When BeZnTe$_{2}$ [Pna2$_{1}$, No. 33] is calculated with rSCAN, the calculated smallest direct gap is 2.297 eV.
We ran HISS on YScN$_{2}$(001) surface [I4$_{1}$/amd, No. 141] (11.6 Å thick film) and found that its calculated smallest direct gap is 1.641 eV.
When Tl$_{5}$BiTe$_{4}$ [C2/m, No. 12] is calculated with r²SCAN+SOC, the calculated smallest direct gap is 0.438 eV.
We ran HISS+SOC on the (100) surface of CdHg2SeTe2 [Imm2] (9.0 Å film) and found that its calculated smallest direct gap is 1.432 eV.
When trirutile-type lithium hexafluorogermanate is calculated with HISS, the calculated smallest direct gap is 10.14 eV.
When NaCl-type gallium(III) nitride(110) surface (7.5 Å thick film) is calculated with HSE06 hybrid DFT, the calculated smallest direct gap is 0.465 eV. Experimentally, bulk GaN (P63mc) has a band gap of 3.34 eV.
When Bi2Sb4S3Te6 [Cm] is calculated with HSE06+D3, the calculated smallest direct gap is 0.696 eV.
We ran rVV10 on an ultrathin sheet of monoclinic PbCdI4 [C2/m, No. 12] (layer count 2) and found that its calculated smallest direct gap is 2.141 eV.
We ran HSE06 hybrid DFT on AuAg$_{2}$SiSe$_{4}$(100) surface [I$\bar{4}$2m, No. 121] (11.5 Å thick film) and found that its calculated smallest direct gap is 0.441 eV.
When dilead trioxide [P2$_{1}$/c, No. 14] is calculated with HISS, the calculated smallest direct gap is 2.593 eV.
When KLi$_{2}$As(11$\bar{2}$0) surface [R$\bar{3}$m, No. 166] (11.0 Å thick film) is calculated with r2SCAN meta-GGA, the calculated smallest direct gap is 0.860 eV.
We ran WC on Cs$_{2}$SrZn$_{2}$Se$_{4}$(010) surface [C2/m, No. 12] (8.4 Å thick film) and found that its calculated smallest direct gap is 1.470 eV.
We ran HSE06 hybrid DFT on zinc-blende indium(III) phosphide(110) surface [F$\bar{4}$3m, No. 216] (10.4 Å thick film) and found that its calculated smallest direct gap is 1.828 eV. When bulk InP (cubic (-43m), F-43m) is measured, the band gap is 1.35 eV.
We ran SOGGA on the (110) surface of SrSbS2I [P21/m] (4.2 Å film) and found that its calculated smallest direct gap is 2.236 eV.
We ran HSE06 hybrid DFT on a slab cut parallel to the (110) plane of TiNiGe (thickness: approx. 8 Å, indexing: ordered cell) and found that its calculated smallest direct gap is 0.526 eV.
When LiTlHgTe$_{2}$ [C2/m, No. 12] is calculated with HISS, the calculated smallest direct gap is 1.506 eV and the hole mass (harmonic mean over directions) is 0.405 m_e.
We ran HSE06 hybrid DFT on Li$_{3}$Tl$_{2}$Br$_{5}$ [C2/m, No. 12] and found that its calculated smallest direct gap is 4.291 eV.
When anti-CdCl2-type cesium monoxide(11$\bar{2}$0) surface [R$\bar{3}$m, No. 166] (6.2 Å thick film) is calculated with DFT (PBEsol), the calculated smallest direct gap is 0.876 eV. In the lab, bulk Cs2O (R-3m) shows a smallest direct gap of 2.2 eV (powder, 4.2 K, optical absorption).
We ran AM05 on ordered InTe$_{0.5}$S$_{0.5}$ [Pmn2$_{1}$, No. 31] and found that its calculated smallest direct gap is 1.096 eV.
We ran optB88-vdW on the (11-20) surface of SrZn2F6 [P-31m] (8.0 Å film) and found that its calculated smallest direct gap is 4.399 eV.
When lutetium orthophosphate(001) surface [I4$_{1}$/a, No. 88] (13.7 Å thick film) is calculated with HSE06 hybrid DFT, the calculated smallest direct gap is 6.729 eV. Experimentally, bulk LuPO4 (I41/amd) has an optical gap of 8.6 eV (host exciton creation energy).
When Cs$_{2}$SrSn$_{2}$Se$_{4}$ [C2/m, No. 12] is calculated with HSE06 hybrid DFT, the calculated smallest direct gap is 1.325 eV and the hole mass (harmonic mean over directions) is 0.575 m_e.
We ran HSE06 hybrid DFT on the (100) surface of Cs2SCl4Br2 [I4/mmm] (11.1 Å film) and found that its calculated smallest direct gap is 3.013 eV.
We ran HSE06 hybrid DFT on Cd$_{2}$ZnS$_{2}$Te [Cm, No. 8] and found that its calculated smallest direct gap is 1.427 eV.
We ran r2SCAN meta-GGA on Si$_{2}$CGe(110) surface [Fmm2, No. 42] (13.0 Å thick film) and found that its calculated smallest direct gap is 0.457 eV.
When the (11-20) surface of MgPbSe2 [R3m] (8.0 Å film) is calculated with mBEEF, the calculated smallest direct gap is 2.332 eV.
We ran MS-B86bl on monoclinic germanium oxide [P2$_{1}$/c, No. 14] and found that its calculated smallest direct gap is 2.583 eV. In experiments on GeO2 (rutile, P42/mnm), the band gap is 4.6 eV (single crystal, spectroscopic ellipsometry).
When LuAgTe$_{2}$(100) surface [P$\bar{4}$2$_{1}$m, No. 113] (3.4 Å thick film) is calculated with DFT (PBEsol), the calculated smallest direct gap is 0.842 eV.
We ran HSE06 hybrid DFT on RbTlI$_{2}$(11$\bar{2}$0) surface [R3m, No. 160] (9.8 Å thick film) and found that its calculated smallest direct gap is 3.774 eV.
We ran HISS on AgZnVO$_{4}$ [I$\bar{4}$, No. 82] and found that its calculated smallest direct gap is 4.800 eV.
When Ga$_{2}$BP$_{3}$(010) surface [Cm, No. 8] (10.9 Å thick film) is calculated with DFT-LDA, the calculated smallest direct gap is 0.817 eV.
We ran HSE06 hybrid DFT on the (100) surface of KNa4I5 [I4/mmm] (9.3 Å film) and found that its calculated smallest direct gap is 4.162 eV.